Computed values

## Ba₂Si₃Ge (Imm2), +3% [010] uniaxial strain
PBEsol results
volume: 26 Å3/atom

## NaSb (P6₃/mmc), optimized from the NiAs prototype
PBE results
volume: 29 Å3/atom
measured: NaSb (P21/c): volume = 29.80 Å³/atom (diffraction)

## CdRb₂F₂Cl₂ (P4/mmm)
PBE0 results
calculated band gap Eg: 5.5 eV

## InSc₂N₃ (P-3m1)
GLLB-SC results
calculated direct band gap: 3.632 eV

## CdI2-type HfS₂, [1-100]–[0001] shear strain: +2.25%
PET-OMat-S+D3(BJ) (machine-learned potential) results
strain-induced change in total energy: 0.413 meV atom⁻¹
shearing stress (τ): 0.264 GPa

## PbZrBa₂O₆ (P4/mmm)
PBE results
volume: 16 Å3/atom

## GeSiSb₂O (Cc)
PBEsol results
ΔEf: -0.4 eV/atom

## Ag₂S (Cmcm), ε_biax = +2.4% in the (100) plane, all other strains zero
PBEsol results
strain-induced change in total energy: 2.914 meV atom⁻¹
average in-plane stress (tensile positive): 1.001 GPa

## ilmenite SnCoO₃
PBE+U results
volume: 12 Å3/atom

## Zn₄PbSe₅ (I4/mmm)
PET-OMat-S (machine-learned potential) results
remark: without LO-TO splitting
maximum zone-center phonon frequency (no LO-TO splitting): 188 cm-1

## Y₂La₄O₉ (C2/m), ε_biax = +3% in the (001) plane, all other strains zero
LAK results
electron effective mass: 1.23 m_e

## w-BN (P6₃mc), -3% [0001] uniaxial strain
HSE06@PBE results
calculated direct band gap: 10.02 eV
measured: BN (hexagonal (h-BN), P63/mmc): smallest direct gap = 6.4 eV (film, 300 K, photocurrent spectroscopy)